Task: estimate the r2SCAN result for cubic SrRuO$_{3}$ [Pm$\bar{3}$m, No. 221] (under 10 GPa).
Answer: mean density of states in a window of roughly ±0.2 eV centred on E$_{F}$ 0.220 states/eV per atom, spin polarization around the Fermi energy -65.23 % and largest local magnetic moment (spin contribution) 1.420 μ_B
In experiments on SrRuO3 (Pnma), the ordered moment is 1.4 μB (for Ru, at a low temperature, by neutron diffraction, on a powder).